Computed values

a rutile cell of 8 TiO$_2$ formula units in which germanium replaces 1 of the titanium atoms (P1 film, (101) orientation, epitaxially clamped to MoO$_2$, axes of the rutile aristotype) was studied in PBEsol on r²SCAN+rVV10 geometries (remark: this method missed its lab check), where its ε$_∞$ along a equals 5.90, its high-frequency dielectric constant along b equals 6.18 and its ε$_∞$ (E ∥ c) equals 7.86.
Within PBEsol (partly with r²SCAN force constants) + T-matrix and Boltzmann transport, C-site Sb ($\mathrm{Sb_{C}}$) in 4H-SiC (4H polytype, hexagonal (h) C site, neutral, 1 unpaired electron, 1e20 defects/cm³, 300 K, relaxation-time approximation) (remark: the same calculation in r2SCAN missed its lab check; leaves out scattering by the defect's spin or reorientation; from a small supercell, whose images affect the defect strongly; sensitive to a small gap between the defect's levels) is found to have a phonon frequency at 50% cumulative lattice thermal conductivity of 5.4 THz and a Λ$_{ph}$ at 50% cumulative κ$_{ph}$ of 130 nm.
A C atom (in C4H12NSi; bonded to 3 H and Si; C-Si 1.91 Å) of reacted SiMe3(NMe2) (split into C4H12NSi (on Mo) and CH3 (on Mo)) on clean Mo(110) surface (at a coverage of 0.89/nm²) was studied in r²SCAN ΔSCF on r²SCAN+rVV10 geometries (remark: its lab check passed, but had no case like this; other products may be lower), where its binding energy E$_b$ of the carbon 1s level with respect to the Fermi energy after calibration to one experimental line equals 284.01 eV.
A Ga atom (bonded to 5 O; 3.30 Å from the defect) at interstitial H (charge -1; as H on metal; nearest metals Zn at 1.7 Å, Zn at 1.8 Å, In at 2.1 Å, In at 3.1 Å and In at 3.3 Å) in amorphous 2:1:1 indium-gallium-zinc oxide was studied in DFT-r2SCAN (remark: not checked against measurements; a learned potential made the glass; usually not the lowest form at this charge; without the cell's charged background, about 0.2 eV higher per unit of positive charge; with the core hole its sign may differ), where its initial-state chemical shift of the Ga 1s binding energy from its mean in the defect-free film equals 0.10 eV and its initial-state contribution to the Ga 1s binding energy shift, referenced to the same atom with no defect present equals -0.12 eV.
the dipolar dissociation (DD) channel e⁻ + ZnFBr → F⁻ + [ZnBr]⁺ + e⁻ (gas phase) was studied in r²SCAN-D4//ωB97X-D3(BJ) (remark: not checked against measurements), where its E$_{th}$ (thermochemical, 0 K) equals 10.68 eV.
the gas-phase reaction Mg(Me-amd)2 + H2O → Mg(OH)(Me-amd) + HMe-amd (Me-amd: N,N'-dimethylacetamidinato) was studied in PBE0-D3(BJ) (remark: not checked against measurements), where its reaction enthalpy at 298 K equals 53.1 kJ mol⁻¹ and its reaction entropy change at 298 K, 1 bar equals 46 J/(mol K).
Within ωB97X-D3(BJ), the gas-phase reaction Si(CH3)2(N(CH3)2)2 + Si(OH)(NH2)3 → Si(CH3)2(N(CH3)2)(OSi(NH2)3) + HN(CH3)2 (second reactant: a molecular model of a silanol on nitride; surface modeled: silicon nitride) is found to have a R_Si–N (reacting bond in reactant 1) of 1.73 angstrom, a first-reactant Mayer bond order for the Si–N bond that undergoes reaction of 1.09, a q$_{Hirshfeld}$(Si) in the first reactant of 0.43 e, an internuclear distance of the reacting H–O bond in the second reactant of 0.96 angstrom and a BO_Mayer(H–O) of the reacting bond in reactant 2 of 0.94.
the ZrS$_2$/Ga$_2$Se$_3$ heterobilayer with polar α-In$_2$Se$_3$-type Ga$_2$Se$_3$ ((1×1) on (1×1), polar sheet strained to be commensurate, its out-of-plane polarisation away from the ZrS$_2$ stacked on its six-fold coordinated side) was studied in rev-vdW-DF2 (remark: not checked against measurements), where its E$_v$ vs. top-surface vacuum level equals -5.892 eV and its E$_{CBM}$ w.r.t. the vacuum above the top surface equals -5.527 eV.
Within DFT (LDA), few-layer WSe$_2$ with 4 layers stacked as AbA–CaC–AbA–BcB (site letters run upward through the stack, cations lowercase and anions uppercase) (remark: not checked against measurements) is found to have an atom-averaged electrostatic potential of layer 2 minus that of layer 1 (counting from the bottom) of 76.0 mV, an atom-averaged electrostatic potential of layer 3 minus that of layer 2 (counting from the bottom) of -63.6 mV and an atom-averaged electrostatic potential of layer 4 minus that of layer 3 (counting from the bottom) of -77.8 mV.
initially bare β-Si3N4(10-10), after adsorbing 3.0 HF per nm² (1.32 nm² cell) was studied in r²SCAN+rVV10 (remark: a rebuilt layer, which a real surface needn't reach), where its modification-induced vacuum level shift, measured against the potential deep inside the slab equals -0.28 eV.
Interstitial Co in alpha-Al2O3 in R-3c (net spin 1 μB at charge 0 and 0 μB at charge -1) was studied in HISS + one-dimensional multiphonon theory with HSE06 coupling (remark: one charge is never the lowest (negative U); a lower electronic state was found; one vibration describes it poorly; depends on where the coupling is taken; such values missed their lab check badly, and real capture can be far faster), where its direct nonradiative multiphonon electron capture cross section at T = 300 K, initial charge state 0 equals 3.5e-20 cm².
Al–Me-amd bond scission in Al(Me-amd)Cl2* to AlCl2* + Me-amd* on the Al/Ir-terminated IrAl(110) slab (Me-amd: N,N'-dimethylacetamidinate) was studied in rev-vdW-DF2, where its TS Al···N distance (bond cleavage) equals 3.23 angstrom, its magnitude of the imaginary vibrational wavenumber at the saddle point, slab kept rigid equals 15 cm-1, its net QTAIM charge on the adsorbate in the transition state equals -0.07 e and its change in forward activation energy on including zero-point energy equals -0.03 eV.
the coincidence interface of Cu(111) with O-terminated α-Al2O3(0001) (13:4 coincidence cell, rotation angle 13.9°, Al$_2$O$_3$ strained by -4.2% and -4.2%) was studied in DFT-PBEsol (remark: the same calculation in r2SCAN missed its lab check; an idealized interface; the partner is strained, as a thick film wouldn't be; the bare oxygen-rich face may have a lower form), where its ideal work of separation, with no transfer of interfacial atoms between the faces equals 4.94 J/m2.
(dimethylamino)trimethylsilane adsorbed on α-cristobalite SiO2(101) with 4.9 single silanols per nm² (1.63 nm² cell, gas at 10 Pa) was studied in transition-state theory on ωB97M-V//r²SCAN+rVV10 (remark: not checked against measurements), where its base-10 logarithm of the equilibrium fractional coverage of the intact adsorbate at 250 °C, without reactions equals -5.2.
Within HSE06 on r²SCAN geometries, a Ga atom (bonded to 4 O; 3.22 Å from the defect) at an O vacancy (charge 0; the missing O was bonded to 3 In; nearest metals In at 1.8 Å, In at 2.0 Å, In at 2.0 Å, Ga at 3.2 Å and In at 3.6 Å) in amorphous indium gallium oxide with an atomic In:Ga ratio of 1:1 (remark: such values missed their lab check; a learned potential made the glass) is found to have a nuclear quadrupole coupling constant C_Q of ⁷¹Ga of 19.4 MHz.
The reaction Ru(tmm)(CO)3 → C7H5O3Ru* + H* (by C-H scission; Ru(tmm)(CO)3 = tricarbonyl(trimethylenemethane)ruthenium) at a full inhibitor layer of butanethiol (bound by BuSH → C4H9S* + ½ H2; 5.7 per nm²), less one molecule per cell, on clean Ru(0001) surface (1.57 nm² supercell) was studied in r²SCAN+rVV10 (remark: not checked against measurements), where its ΔE$_r$ for forming the adsorbed products from the non-interacting reactants equals -0.26 eV.
A Ga atom (neighbours O at 1.82, 1.86, 1.86 and 1.92 Å; nearest metal Ga at 3.06 Å; 2.2 Å from the defect) at an O vacancy (charge +2; the missing O was bonded to 3 Ga; nearest metals Ga at 2.0 Å, Ga at 2.1 Å, Ga at 2.2 Å, Ga at 2.9 Å and Ga at 3.5 Å) in amorphous 1:4:1 indium-gallium-zinc oxide was studied in HSE06 ΔSCF on r²SCAN geometries (remark: not checked against measurements; a learned potential made the glass; includes a lasting rearrangement of the glass; without the cell's charged background, about 0.2 eV higher per unit of positive charge), where its Ga 2p binding energy relative to the average for gallium in the defect-free film equals 0.58 eV.
Within r²SCAN+rVV10, P21/c Hf$_{0.5}$Zr$_{0.5}$O$_2$ with 6.25% of the cations replaced by Gd, charge-balanced by O vacancies at 1.56% site concentration (epitaxially strained to the (001) plane of the polar phase at +3% biaxial strain, in its own lowest-energy orientation, single Hf$_{15}$Zr$_{15}$Gd$_2$O$_{63}$ SQS) is found to have an effective coordination number of oxygen of 3.4 and a mean O bond length of 2.144 angstrom.
Within a collision-limit estimate on ωB97M-V//PBE0-D3(BJ), the gas-phase reaction MoCl2 → MoCl + Cl (remark: not checked against measurements) is found to have an upper limit of log10 k∞ (k∞ in s⁻¹) at 200 °C of -26.7, an upper limit of log10 k∞ (k∞ in s⁻¹) at 300 °C of -19.3 and an upper limit of log10 k∞ (k∞ in s⁻¹) at 400 °C of -14.1.
Within r²SCAN-D4//ωB97X-D3(BJ), the gas-phase ion-pair formation e⁻ + Ta(NtBu)H → Ta(NtBu)⁺ + H⁻ + e⁻ (remark: not checked against measurements; a ground state's spin is unsure; lacks the spin-orbit correction) is found to have an E$_{th}$ (thermochemical, 0 K) of 8.78 eV.
Within r²SCAN+rVV10, an O atom (bonded to Mo) of intact adsorbed MoO2Cl2 on bare (101) surface of anatase TiO$_2$ (at a coverage of 0.86/nm²) (remark: partly dissociated, with a bond stretched by over 18%) is found to have an O-Mo bond distance of 1.67 angstrom and a vertical distance above the highest heavy atom of the adsorbate-free surface of 2.7 angstrom.
Within PBEsol on HSE06 geometries, As on Al's site in wurtzite AlN in P63mc (charge +1, spin 1/2, about Cs symmetry, nucleus: As with 4 N at 1.92 to 2.04 Å, part of the defect, 2.04 Å from the atom with the most spin) (remark: this charge is never the stable one; the isotropic part lacks core polarization; in a test radical the isotropic part was over 25% off the all-electron value) is found to have a Fermi contact hyperfine constant of ⁷⁵As of 5049 MHz and a ⁷⁵As anisotropic hyperfine constant b (A∥ = a + 2b) of 11.0 MHz.
Within binary-encounter-Bethe (BEB) theory on Hartree-Fock orbitals with an ωB97M-V threshold, gaseous Sb(OMe)2 (name: dimethoxoantimony) (remark: not checked against measurements) is found to have an electron-impact ionisation rate coefficient for Maxwellian electrons at kT = 2 eV of 5.1e-16 m³/s, an electron-impact ionisation rate coefficient for Maxwellian electrons at kT = 3 eV of 3.1e-15 m³/s, an electron-impact ionisation rate coefficient for Maxwellian electrons at kT = 5 eV of 1.7e-14 m³/s and an electron-impact ionisation rate coefficient for Maxwellian electrons at kT = 10 eV of 8.6e-14 m³/s.
the reaction Sc(Me-amd)3(g) + 3 Al(C2H5)3(g) → Al3Sc(s) + 3 CH3CHNCH3(g) + 9 C2H4(g) + 3 HCN(g) + 6 H2(g) (Me-amd: N,N'-dimethylacetamidinate) was studied in RPBE//rev-vdW-DF2 (remark: this method missed its lab check, putting depositions too far uphill), where its ΔE$_{rxn}$ (electronic) equals 13.33 eV, its reaction free energy ΔG(T = 200 °C, p$_i$ = 1 bar for each gas) equals 0.43 eV, its reaction free energy ΔG(T = 300 °C, p$_i$ = 1 bar for each gas) equals -1.84 eV and its reaction free energy ΔG(T = 400 °C, p$_i$ = 1 bar for each gas) equals -4.09 eV.
rutile TiO2 with 2 Al for Ti and 1 O vacancy in 8 formula units (lowest arrangement found, (110) film at +2% biaxial strain, space group Cm) was studied in DFT (LDA) (remark: not checked against measurements), where its strain energy referenced to the fully relaxed, stress-free cell equals 37.2 meV per formula unit and its average in-plane stress (tensile positive) equals 9.2 GPa.
Within rev-vdW-DF2, monoclinic NbCl$_5$ in C2/m (remark: has imaginary modes) is found to have an average volume per atom of 27 Å^3/atom. Experimentally, it has a volume of 26.79 Å³/atom (diffraction).
Within DFT-r2SCAN, the 14 non-hydroxyl O atoms (those within 4 Å of the defect) at interstitial H (charge +1; as a hydroxyl; nearest metals Ga at 2.3 Å, Ga at 2.4 Å, In at 2.6 Å, Ga at 3.0 Å and Ga at 3.0 Å) in amorphous InGaZnO$_4$ quenched at 3 K/ps (remark: not checked against measurements; a learned potential made the glass; without the cell's charged background, about 0.2 eV higher per unit of positive charge) is found to have a mean initial-state O 1s core-level shift (CLS) in binding energy vs. the same atoms without the defect of 0.13 eV.
cubic IrSc$_2$ in Fd$\bar{3}$m (r2SCAN-relaxed structure) was studied in HSE06 + Boltzmann transport with a constant mean free path (remark: the same calculation in r2SCAN missed its lab check), where its ordinary Hall effect (OHE) coefficient at 295 K (weak field, negative for electrons) equals -9.34 ×10⁻¹⁰ m³/C.
Within DFT-HSE06, an As dangling bond (backed by one Al, one Ga and one In) near the interface of Al2O3 on As-terminated In0.5Ga0.5As(001) (1.1 Å into the In0.5Ga0.5As from interface 1, the upper As-terminated (001) face of In0.5Ga0.5As against Al2O3) (remark: one site in one model; one charge is only metastable; this method failed its lab check on Si and SiC) is found to have an E$_t$ − E$_v$ (+1/0), In$_{0.5}$Ga$_{0.5}$As of 0.56 eV, an energy from the +1/0 defect transition level up to the In$_{0.5}$Ga$_{0.5}$As CBM of -0.04 eV, a +1/0 CTL referenced to the VBM of amorphous Al$_2$O$_3$ of 4.63 eV, a CTL (+1/0) depth below the a-Al$_2$O$_3$ CBM of 0.81 eV, an E$_t$ − E$_v$ (0/-1), In$_{0.5}$Ga$_{0.5}$As of 0.62 eV and an energy from the 0/-1 defect transition level up to the In$_{0.5}$Ga$_{0.5}$As CBM of -0.10 eV.
In_Si at a Lomer edge dislocation in cubic Si in Fd$\bar{3}$m (Burgers vector 1/2⟨110⟩, line along ⟨110⟩, glide plane (001), core structure: 5/7 ring, one defect per 15.4 Å of line) was studied in DFT-r2SCAN (remark: the crystal between the cell's cores is strongly sheared), where its nearest-neighbor distance of In in bulk, q = -1 equals 2.51 angstrom and its Löwdin charge of In in the bulk, charge state -1 equals -0.07 e.
an isolated slab with 5 metal-atom layers built from bulk P21/c Hf$_{0.5}$Zr$_{0.5}$O$_2$ in the ($\bar{1}$11) orientation (Hf planes alternating with Zr planes, H$_2$O coverage: 5 per 44 Å² cell on each face) was studied in r²SCAN+rVV10 (remark: not checked against measurements; some molecules are loosely bound and turn easily; sensitive to the arrangement of H), where its average bond length d$_{avg}$ in cation layer 1 counted from the side where the vacuum level is higher equals 2.141 angstrom, its average bond length d$_{avg}$ in cation layer 2 counted from the side where the vacuum level is higher equals 2.133 angstrom, its average bond length d$_{avg}$ in cation layer 3 counted from the side where the vacuum level is higher equals 2.134 angstrom, its average bond length d$_{avg}$ in cation layer 4 counted from the side where the vacuum level is higher equals 2.133 angstrom and its average bond length d$_{avg}$ in cation layer 5 counted from the side where the vacuum level is higher equals 2.144 angstrom.
Within rev-vdW-DF2, the surface reaction TiI(ads) + H(ads) → Ti(ads) + HI(ads) on TiN(100), N/Ti-terminated (remark: this method missed its lab check; no saddle, and the path may rise further; the top lies below the separated reactants or products) is found to have an E$_a$ along the proposed path (from separately adsorbed reactants) of 1.85 eV.